Crystal; Symmetry; System; lab value; Functional; Remark; Result
MnTe; -; (110) surface slab, around 10 angstroms thick, outermost manganese swapped out for tin; -; PBEsol; -; "N(E) within ~0.2 eV of EF 0.597 states/eV per atom; spin polarization near the Fermi level -13.18 %; highest spin magnetic moment among all atomic sites 3.652 μB"
Mg3S2Se; P3m1, No. 156; gold incorporated on the magnesium sublattice (next to 3 S and 1 Se), substitution level 1/12; -; BLYP; doubtful; "M_tot per cell 0.960 μB; highest spin magnetic moment among all atomic sites 0.283 μB"
InBiSe3; C2/m, No. 12; nanosheet, 1-layer-thick film; -; LDA; -; EA 5.29 eV
Ge2Si3C3Sn2; P3m1, No. 156; -; -; r²SCAN+rVV10; -; N(E) within ~0.4 eV of EF 0.079 states/eV per atom
zinc-blende ZnS; F-43m; -; band gap = 3.85 eV (zincblende, 19 K, measured value quoted from literature); PBEsol; -; calculated VBM–CBM gap 2.37 eV
body-centered cubic Mo; -; substitutional lead, substitution level 1/32; -; PBEsol; -; substitution energy 1.99 eV
layered hexagonal AlN(11-20) slab; -; film thickness 16.5 Å; AlN (wurtzite, P63mc): electron affinity = 1.9 eV (298 K); RPBE; -; EA 2.31 eV
In8TeSeS6; Cm, No. 8; -; -; PBE; -; "hole conductivity effective mass (directional harmonic mean) 0.878 m_0; arithmetic mean of the Voigt and Reuss shear moduli 13.40 GPa; VRH Young's modulus 31.37 GPa; frequency of the highest optical mode at Γ in the computed cell 302.9 cm-1; mixing enthalpy with respect to Pm In4SeS3 and Pm In4TeS3 0.984 meV/atom; ν_VRH 0.171"